Cs₂Ta₄O₁₁ (space group No. 164) by DFT (r2SCAN) -> density 7.69 g/cm³, cohesive energy 6.71 eV/atom
NaB₂PO₆ (space group No. 4) by DFT (r2SCAN) -> density 2.93 g/cm³, cohesive energy 5.81 eV/atom
CuI2 (space group C2/m) by r2SCAN+D4 -> energy of formation -0.06 eV/atom
Sr₂CoN₂ (space group No. 139) by DFT (PBE) -> volume 18.4 Å³/atom
KSn (space group C2/c) by hybrid DFT (HSE06) -> calculated least direct gap 1.29 eV
paralstonite barium calcium carbonate by PBE0 -> net moment 0.00 μB/atom
lithium iron arsenide (LiFeAs) (space group No. 119) by DFT (r2SCAN) -> volume 16.4 Å³/atom; vs expt.: LiFeAs (P4/nmm): volume 14.94 Å³/atom (100 K, diffraction)
La₄BiO₄Br (space group No. 12) by DFT (r2SCAN) -> volume 22.6 Å³/atom
Cs₄NiPtAs₄ (space group No. 12) by DFT (r2SCAN) -> density 5.41 g/cm³, energy above competing phases -3 meV/atom, cohesive energy 3.06 eV/atom
CsRb₂OCl (space group No. 140) by an optimally tuned hybrid (PBE-based, with a spin-orbit correction) -> calculated excess of the least direct gap over the band gap, by the optimally tuned hybrid 0.00 eV
half-Heusler titanium cobalt antimonide, start: r²SCAN by G₀W₀@r2SCAN -> least direct gap by G0W0 from r2SCAN 1.90 eV, excess of the least direct gap over the band gap by G0W0 from r2SCAN 0.58 eV
HfAg₂Cd (space group No. 225) by DFT (r2SCAN) -> net moment 0.00 μB/atom
copper germanium telluride (Cu₂GeTe₃) (space group No. 9) by r2SCAN+rVV10 -> net moment 0.00 μB/atom
NaTe4 (space group P-1) by r2SCAN+rVV10 -> density 5.46 g/cm³, energy above competing phases 56 meV/atom, cohesive energy 2.55 eV/atom, states at Fermi level 0.38 per eV per atom
Mg₅Ag (space group No. 182) by DFT (r2SCAN) -> net moment 0.00 μB/atom
CsInS₂ (space group No. 82) by DFT (PBE) -> energy of formation -0.92 eV/atom